Simulation summary

KNOF2 in Pnma, orthorhombic, (001) surface plane, O-terminated, with N, 2 F, K and O beneath, from the bulk band edges | r2SCAN meta-GGA | E_vac − E_VBM 7.05 eV
Co3Se4O10Cl2 in C2/m, monoclinic, (010) surface plane, CoCl2-terminated, with 3 O beneath, from the bulk band edges | r2SCAN+U | E_vac − E_VBM 7.19 eV
BaZn2P2 in I4/mmm, (001) surface, ending in half a plane of Ba over P, from the bulk band edges | r2SCAN meta-GGA (remark: The ionisation energy lies outside the usual range, so it may be wrong) | E_vac − E_VBM 1.15 eV [experiment: BaZn2P2 (I4/mmm): ionisation energy = 4.9 eV (powder, photoelectron yield spectroscopy)]
Al2Ca3P4 in C2/c, monoclinic, (10-1) surface plane, Al-terminated, with CaP beneath, from the bulk band edges | HSE06 hybrid DFT | E_vac − E_VBM 4.31 eV
SnCdCu2Se2S2 in Fmm2, orthorhombic, (010) surface plane, S-terminated, with 2 Cu beneath, from the bulk band edges | r2SCAN meta-GGA | E_vac − E_VBM 5.65 eV
MgBi4O8 in P-1, triclinic, (001) surface plane, terminated by a half-occupied layer of Bi, with Bi and O beneath, from the bulk band edges | HSE06 hybrid DFT | E_vac − E_VBM 5.00 eV
CdSe in P6_3mc, hexagonal, (10-10) surface plane, CdSe-terminated, with Cd2Se2 beneath, from the bulk band edges | HSE06 hybrid DFT | E_vac − E_VBM 6.40 eV [experiment: CdSe (wurtzite, P63mc): ionisation energy = 6.62 eV (photothreshold)]
C4H3KN2O4 in C2/c, monoclinic, (100) surface plane, OH-terminated, with O beneath, from the bulk band edges | HSE06 hybrid DFT | E_vac − E_VBM 6.73 eV
V2Gd5O12 in C2, monoclinic, (100) surface plane, terminated by 2 Gd, with 4 O beneath, from the bulk band edges | r2SCAN+U | E_vac − E_VBM 3.02 eV
AlAg2BS4 in I-4, tetragonal, (102) surface plane, terminated by 2 S, with Ag2AlBS beneath, from the bulk band edges | HSE06 hybrid DFT | E_vac − E_VBM 6.62 eV
HfS2 in Fd-3m, (111) surface, ending in half a plane of Hf over 4 S, from the bulk band edges | HSE06 hybrid DFT | E_vac − E_VBM 5.07 eV
CaN6 in Fddd, orthorhombic, (011) surface plane, N-terminated, with N, N and Ca beneath, from the bulk band edges | r2SCAN meta-GGA | E_vac − E_VBM 6.82 eV
BaSr2ZnO4 in Cmcm, (100) surface, ending in BaSr2ZnO4 over BaSr2ZnO4, from the bulk band edges | r2SCAN meta-GGA | E_vac − E_VBM 3.99 eV
BaMgNiF6 in P-31c, (10-11) surface, ending in F over Ba, from the bulk band edges | HSE06 hybrid DFT | E_vac − E_VBM 7.46 eV
anti-Ruddlesden-Popper Ca4Sb2O in I4/mmm, tetragonal, (101) surface plane, terminated by a half-occupied layer of CaO, with Ca beneath, from the bulk band edges | HSE06 hybrid DFT | E_vac − E_VBM 3.00 eV
NiMgO2 in P4/mmm, tetragonal, (001) surface plane, MgO-terminated, with NiO beneath, from the bulk band edges | r2SCAN+U | E_vac − E_VBM 4.87 eV
wurtz-kesterite FeAg2SiS4, (011) surface plane, terminated by a half-occupied layer of Ag, with Ag and S beneath, from the bulk band edges | r2SCAN meta-GGA | E_vac − E_VBM 5.14 eV
HgMgS2 in P3m1, trigonal, (10-10) surface plane, terminated by a half-occupied layer of MgS, with HgS beneath, from the bulk band edges | HSE06 hybrid DFT | E_vac − E_VBM 6.26 eV
LaP2 in Cc, monoclinic, (010) surface plane, La2P-terminated, with 2 P beneath, from the bulk band edges | r2SCAN meta-GGA | E_vac − E_VBM 3.31 eV
KSrPS4 in Pnma, (210) surface, ending in K over S, from the bulk band edges | r2SCAN+rVV10 | E_vac − E_VBM 5.24 eV
NaAgF4 in I4/mcm, (001) surface, ending in half a plane of Na over 2 F, from the bulk band edges | HSE06 hybrid DFT | E_vac − E_VBM 7.86 eV
α-MoNiO4, (11-1) surface plane, terminated by 2 O, with O beneath, from the bulk band edges | HSE06 hybrid DFT | E_vac − E_VBM 7.75 eV
Cu4P3Se4 in P-1, (101) surface, ending in CuSe over P, from the bulk band edges | HSE06 hybrid DFT | E_vac − E_VBM 5.62 eV
SnIn2ZnSb4 in I-42m, tetragonal, (001) surface plane, terminated by a half-occupied layer of In, with 2 Sb beneath, from the bulk band edges | HSE06 hybrid DFT | E_vac − E_VBM 4.45 eV